First-principles data

r2SCAN+rVV10 run on demicheleite-(I) (BiSI) finished: lowest optical vibration at Γ = 27 cm⁻¹, highest vibration at Γ, with the longitudinal shift = 299 cm⁻¹, mean frequency of the polar vibrations = 49 cm⁻¹
r2SCAN+rVV10 run on GaCl (space group #63) finished: volume = 23.6 Å³/atom
GGA-PBE run on Nb2Pd2Zn (space group I4/mmm) finished: spin polarisation of the current, negative for the minority spin = 0.0 %
GGA-PBEsol run on Ac2MgHfO6 (space group P21/c) finished: static permittivity = 37.0
r²SCAN run on MgIr2Al (space group #225) finished: density = 13.02 g/cm³, energy above competing phases = 6 meV/atom, cohesive energy = 5.65 eV/atom, states at Fermi level = 0.23 per eV per atom
r²SCAN run on CaMgGe2O6 (space group #146) finished: volume = 10.6 Å³/atom
r²SCAN run on Cs2Ag2ZrTe4 (space group #132) finished: volume = 37.6 Å³/atom; vs experimental value: Cs2Ag2ZrTe4 (C222): volume = 35.74 Å³/atom (diffraction)
G0W0 with spin-orbit coupling run on Te2SO7 (space group #31) finished: calculated band gap = 5.59 eV
r²SCAN run on BiScO3 (space group #161) finished: density = 7.27 g/cm³, cohesive energy = 5.51 eV/atom
r²SCAN run on La2InAl2Sn (space group #44) finished: volume = 27.3 Å³/atom
HSE run on NaCuZrSe3 (space group #63) finished: volume = 22.3 Å³/atom
r2SCAN+rVV10, for the best-conducting or the mean polarisation run on Hf2SnN MAX phase finished: energy of the lowest plasmon for the best-conducting or the mean polarisation = 16.67 eV
HSE run on BiNbO4 (space group #36) finished: net moment = 0.00 μB/atom
r²SCAN run on ZrTiO4 (space group #29) (remark: without LO-TO splitting) finished: top optical phonon = 830 cm-1; vs experimental value: ZrTiO4 (zirconium titanate, Zr/Ti disordered, Pbcn): highest zone-centre phonon = 790 cm⁻¹ (powder, Raman spectroscopy)
GGA-PBEsol run on Ca3Cd2In (space group #123) finished: phonon-limited resistivity at 300 K = 17.9 μΩ cm
optB86b-vdW run on AlSiTe3 (space group #162) finished: volume = 29.1 Å³/atom
r2SCAN+rVV10 run on Pd2Te4Se3 (space group #146) finished: share of sunlight that a flat surface absorbs = 22 %, plasmonic quality −ε1/ε2 at 633 nm = 1.09, reflectance at 633 nm = 78 %, transmittance of daylight through a film 10 nm thick = 20 %, contrast of the reflectance between polarisations at 633 nm = 3 points, mean ε2 of the transitions between bands from 800 to 2500 nm = 82.1
r²SCAN run on ThSnC3 (space group #164) finished: density = 7.60 g/cm³, energy above competing phases = 207 meV/atom, cohesive energy = 6.50 eV/atom, states at Fermi level = 0.36 per eV per atom
r²SCAN run on BaInGa3 (space group #119) finished: energy of formation = -0.49 eV/atom
r²SCAN run on CuZn4PS3 (space group #156) finished: mean electron mass = 0.19 m_e
r²SCAN run on CaRu2P2 (space group #139) finished: phonon-limited resistivity at 300 K along the best direction in r2SCAN = 16.57 μΩ cm, ratio of the highest to the lowest resistivity by direction in r2SCAN = 1.32, phonon-limited resistivity at 77 K by Ziman's formula in r2SCAN = 2.86 μΩ cm, rise of the phonon-limited resistivity with temperature at 300 K in r2SCAN = 0.38 % per K, Drude lifetime of the electrons at 300 K = 14.1 fs, plasma energy in r2SCAN = 4.20 eV
r²SCAN run on o-MAX ScMo2AlC2 finished: density = 6.26 g/cm³, energy above competing phases = 3 meV/atom, cohesive energy = 6.12 eV/atom, states at Fermi level = 0.51 per eV per atom
r²SCAN run on CsBS2 (space group I4/mcm) finished: energy of formation = -0.98 eV/atom
r2SCAN, averaged at 300 K run on LiSbO3 (space group #161) finished: mean hole mass = 2.86 mₑ
linear response in PBEsol run on ThPt2 (space group #139) finished: electron-phonon coupling λ = 0.14
r²SCAN run on ScRhGe (space group #189) finished: energy of formation = -1.06 eV/atom
r²SCAN run on ilmenite NaSbO3, gap: HSE06, wavelength: 589, thickness: 500 finished: calculated Kane energy of the transition across the least direct gap = 0.00 eV
r2SCAN+rVV10 run on Bi3SnO7 (space group #1), ISPIN = 1 finished: volume = 14.7 Å³/atom
r2SCAN+rVV10 run on Ca2Pd (space group #139) finished: energy of formation = -0.45 eV/atom
r²SCAN run on Li15Cu8Sn6 (space group #166) finished: net moment = 0.00 μB/atom
r2SCAN+rVV10 run on PtZrSe4 (space group #164) finished: net moment = 0.00 μB/atom
r²SCAN run on BaTlSn (space group #156) finished: volume = 36.2 Å³/atom